DFT results

CsRbTlAlO4 [I-4] by r2SCAN meta-GGA => volume 18.5 A^3/atom
NaCo8Al6Sb2 [P4/mmm] by r2SCAN meta-GGA => volume 14.0 A^3/atom
BiAuO2 [P-1] by r²SCANh => volume 19.1 A^3/atom
Li5InTe3 [Cmcm] by r²SCAN+rVV10 => volume 25.5 A^3/atom
graphite fluoride (CF) [P-3m1] by r²SCAN+rVV10 => volume 8.1 A^3/atom; vs experiment: CF (I41/a): volume = 12.62 Å³/atom (125 K, diffraction)
Al7Cr3Te14 [P-3] by r²SCAN+U+rVV10 => volume 30.4 A^3/atom
Nd3BeAlS7 [P6_3mc] by r2SCAN meta-GGA => volume 22.1 A^3/atom
Ga3Al5O12 [C2/m] by r2SCAN meta-GGA => volume 9.6 A^3/atom
RbLa2ThSb2Te2 [R-3m] by r²SCAN+rVV10 => volume 36.5 A^3/atom
Hf3TaNi4AlSn3 [P-42m] by r2SCAN meta-GGA => volume 18.0 A^3/atom
Ba2Sb7I [P213] by r2SCAN meta-GGA => volume 38.0 A^3/atom
Tl2CdO2 [R-3m] by HSEsol => volume 19.6 A^3/atom
BiInO4 [P-42_1m] by r2SCAN meta-GGA => volume 13.4 A^3/atom
PdAg4Au7 [P-3m1] by r2SCAN meta-GGA => volume 17.2 A^3/atom
CuVO4 [C2/c] by r²SCAN+U => volume 14.9 A^3/atom
LaTh2Ru3 [P2/c] by r2SCAN meta-GGA => volume 22.5 A^3/atom
Cs12Ag6BiTa5Te24 [F222] by r²SCAN+rVV10 => volume 40.2 A^3/atom
NaNbTe2 [P21/m] by r²SCAN+rVV10 => volume 25.1 A^3/atom
Ir5Au2Ga5 [P4mm] by r2SCAN meta-GGA => volume 14.6 A^3/atom
LuCuO2 [P63/mmc] by r2SCAN meta-GGA => volume 14.5 A^3/atom
Zr8Al5N4 [P6_3/m] by r2SCAN meta-GGA => volume 15.9 A^3/atom
Ti28Au12Si2C21 [P-1] by r2SCAN meta-GGA => volume 12.8 A^3/atom
FeTiTe [F-43m] by r²SCAN+rVV10 => volume 16.5 A^3/atom
ZrRh2 [Pnma] by r2SCAN meta-GGA => volume 16.1 A^3/atom